Calculated properties

Compound, Space group, Case, Functional, Atomic volume [Å3/atom], experiment
Mg3GaP, Pm-3m, -, PBEsol, 22.7, -
AlB3N2Sb2, P3m1, at 1 GPa, PBE, 13.0, -
CaYFe4O7, C2, -, PBE+U, 13.5, -
InGaAlP3, P3m1, -, PBE, 22.6, -
Li6CSe, P-6m2, -, PBEsol, 13.0, -
HfZr3C3N, R3m, ε_biax = -0.8% in the (11-20) plane, PBEsol, 12.3, -
MgZnSe2, P3m1, -, SevenNet-l3i5 (machine-learned potential), 25.4, -
PbMgSSe, Pm, external pressure of 2 GPa, rev-vdW-DF2, 23.7, -
ZrTi3Si4, Pm, at 4 GPa, LDA, 14.6, -
MgLi2, Fd-3m, -1% biaxial strain in the (001) plane, SevenNet-0 (machine-learned potential), 19.5, -
MgHgTe2, R3m, -, r2SCAN, 34.6, -
hcp Cu, P63/mmc, -, r2SCAN, 11.4, Cu (Fm-3m): volume = 11.81 Å³/atom (diffraction)